Q: What does PBE+U give for KNaMnO2 (potassium sodium manganese oxide) [Cccm]?
A: The largest spin moment on one atom is 4.470 μB.

Q: What does PBE+U give for FeNi3Si2O8 [Pmc21]?
A: The largest spin moment on one atom is 3.750 μB.

Task: estimate the PW91+U result for Mn3NCl3 [Pm-3m] (on the lattice of Mg3NCl3).
Answer: largest spin moment on one atom 4.617 μB

Q: What does PBEsol give for NaLiMn3O6 (sodium lithium manganese oxide) [C2] (uniaxial strain ∥ [100]: +3%, transverse dimensions constant)?
A: The largest spin moment on one atom is 3.522 μB, the energy relative to the unstrained cell is 3.645 meV/atom and the uniaxial stress, positive in tension is 4.087 GPa.

Q: What does PBE give for ScCrB4 [Pbam]?
A: The largest spin moment on one atom is 0.880 μB.

Task: estimate the PBE+U result for Gd2GeSi3 [Pnma].
Answer: largest spin moment on one atom 6.910 μB

Task: estimate the PBE result for Mn2CrCP [Cmcm].
Answer: largest spin moment on one atom 2.000 μB

Task: estimate the LDA result for a nanosheet of MnPTe3 (remark: doubtful).
Answer: largest spin moment on one atom 1.590 μB

Task: estimate the PBE+U result for K2InFeF6 (potassium indium iron fluoride) [Fm-3m].
Answer: largest spin moment on one atom 4.370 μB

Q: What does PBE0 give for AuCrO2 (gold chromium oxide) [R-3m] (at the lattice parameters of AgCrO2)?
A: The largest spin moment on one atom is 2.898 μB.

Task: estimate the HSE06 result for CrTi3MoN5 [I4mm] (remark: not the ground state).
Answer: largest spin moment on one atom 2.326 μB

Task: estimate the PBE+U result for NiBi2O4 [P42/mbc].
Answer: largest spin moment on one atom 1.780 μB

Q: What does PBE give for MnSiO4 [Cmmm] (biaxially strained by -0.5% in the (001) plane)?
A: The largest spin moment on one atom is 2.567 μB, the energy relative to the unstrained cell is 0.761 meV/atom and the mean in-plane stress, positive in tension is -2.329 GPa.

Q: What does PBEsol give for Zr2VRu3Si3 [Amm2] (-3% uniaxial strain along [100]) (remark: doubtful)?
A: The largest spin moment on one atom is 0.332 μB.

Task: estimate the vdW-DF-cx result for RbNaNiF4 (rubidium sodium nickel fluoride) [I4mm] (at the lattice parameters of KNaNiF4).
Answer: largest spin moment on one atom 1.669 μB

Task: estimate the PBE+U result for Ba4Co2Cr2O9 (barium cobalt chromium oxide) [Fmm2].
Answer: largest spin moment on one atom 2.900 μB

Q: What does PBEsol give for CsFeS2 (cesium iron sulfide) [Immm] (biaxially strained by -1.5% in the (001) plane)?
A: The largest spin moment on one atom is 2.661 μB.

Q: What does PBE+U give for Fe2Sb3O7 [Cmc21]?
A: The largest spin moment on one atom is 3.730 μB.

Task: estimate the PBE result for Sc5V2C7 (scandium vanadium carbide) [Cmmm].
Answer: largest spin moment on one atom 0.040 μB

Task: estimate the PBE+U result for Rb2Sb2Co2O7 [C2/m].
Answer: largest spin moment on one atom 2.940 μB

Q: What does rev-vdW-DF2+U give for CdCoSe2 (cadmium cobalt selenide) [Cm]?
A: The largest spin moment on one atom is 2.529 μB.

Task: estimate the LAK result for Li8MnO6 [R-3] (at 2.5 GPa).
Answer: largest spin moment on one atom 2.913 μB

Q: What does r²SCAN give for NiSO3F [P21/c]?
A: The largest spin moment on one atom is 1.700 μB.

Task: estimate the PBEsol result for a nanosheet of BiVBr6 (bismuth vanadium bromide) (uniaxial strain ε_xx = +2%, x ∥ shortest lattice vector).
Answer: largest spin moment on one atom 1.873 μB

Q: What does r²SCAN give for Li2NiMn3O8 (lithium nickel manganese oxide) [R-3m] (biaxially strained by -1% in the (0001) plane) (remark: not the ground state)?
A: The largest spin moment on one atom is 2.556 μB.
In experiments on LiNi0.5Mn1.5O4 (P4332), the ordered moment is 2.8 μB (for Mn, at 5 K, by neutron diffraction, on a powder).

Q: What does PBE+U give for Tl2MnC2O6 [R-3]?
A: The largest spin moment on one atom is 4.650 μB.

Task: estimate the PBE+U result for Pb2MnSb6O18 [R3m].
Answer: largest spin moment on one atom 4.690 μB

Q: What does r²SCAN give for CaFeF4 (calcium iron fluoride) [I4/mcm]?
A: The largest spin moment on one atom is 3.700 μB.

Q: What does BLYP give for LaTiFe4Si4 (lanthanum titanium iron silicide) [C2/m] (-1.5% [010] uniaxial strain) (remark: doubtful)?
A: The largest spin moment on one atom is 0.226 μB.

Q: What does PBEsol give for InCrBr3 (indium chromium bromide) [P21/c]?
A: The largest spin moment on one atom is 3.629 μB.

Task: estimate the PBE+U result for BaNi2Hf2O8 [R-3].
Answer: largest spin moment on one atom 2.170 μB

Task: estimate the PBE+U result for Rb4NaFeO4 (rubidium sodium iron oxide) [Pmmn].
Answer: largest spin moment on one atom 4.170 μB